Simulation summary

optPBE-vdW run on InAlBSb3 (Pmn21) finished: V/N = 28.0 A^3/atom
HSE06 run on RbSrCO3F (P-6m2) finished: computed minimum direct energy gap = 5.970 eV
PET-OMat-S (machine-learned potential) run on rock-salt chromium monocarbide, +1.6% isotropic strain within the (110) plane finished: lowest zone-center optical phonon frequency (negative if imaginary) = 349.1 cm-1
HSE06 run on corundum-type manganic oxide finished: electronic DOS in a window of about ±0.2 eV centered on the Fermi energy = 0.247 states/eV per atom, electron spin polarization in an energy window around E_F = 100 %, largest local magnetic moment (spin contribution) = 3.770 μB; vs experiment: Mn2O3 (Pbca): ordered moment = 4.2 μB (for Mn, 2 K, neutron powder diffraction)
PET-OMat-S (machine-learned potential) run on Al6MoWCo4 (I4/mmm) (remark: without LO-TO splitting) finished: highest optical phonon frequency at Γ = 404 cm-1
PBEsol run on Ag2Pd3Zn (P4/mmm) finished: V/N = 14.9 A^3/atom
GLLB-SC run on BP (boron monophosphide) (P-6m2), uniaxial strain ∥ [1-100]: -1% finished: computed band-gap energy = 1.19 eV; vs experiment: unstrained BP (zincblende, F-43m): band gap = 2.1 eV (300 K)
evGW@r²SCAN run on MgHg2WN4 (I-42m) finished: computed minimum direct energy gap = 1.925 eV
PBEsol run on TaNbW2 (Imm2) finished: room-temperature resistivity = 5.9 μΩ·cm
r2SCAN run on RuPt2Ag (P4/mmm) finished: ρ_ab (phonon-limited, 300 K) = 13.78 μΩ·cm, e-ph resistivity at room temperature (I ∥ c) = 21.65 μΩ·cm, electron-phonon interaction constant lambda = 0.469, electron mean free path at room temperature = 5.525 nm
PET-OMat-S (machine-learned potential) run on CdLa2VO6 (R-3), lattice fixed to that of MgLa2VO6 (remark: without LO-TO splitting) finished: highest optical phonon frequency at Γ = 769 cm-1
AM05 run on ZnSnPAs (R3m) finished: V/N = 23.8 A^3/atom
PBEsol run on Cr2Ir (Cmcm) (remark: without LO-TO splitting) finished: highest optical phonon frequency at Γ = 273 cm-1
r²SCAN+rVV10 run on CuNiSb (P4/nmm) finished: E_f = -0.10 eV per atom
HISS run on NbCoSi (P-62m) (remark: doubtful: the average over energy may be far from the value at the Fermi level itself, and can even change the other way) finished: electronic DOS in a window of about ±0.2 eV centered on the Fermi energy = 0.337 states/eV per atom
PBEsol+SOC run on WO3 (tungstia) (Pm-3m), +3.6% isotropic strain within the (111) plane finished: V/N = 14.1 A^3/atom; vs experiment: unstrained WO3 (P21/c): volume = 13.24 Å³/atom (diffraction)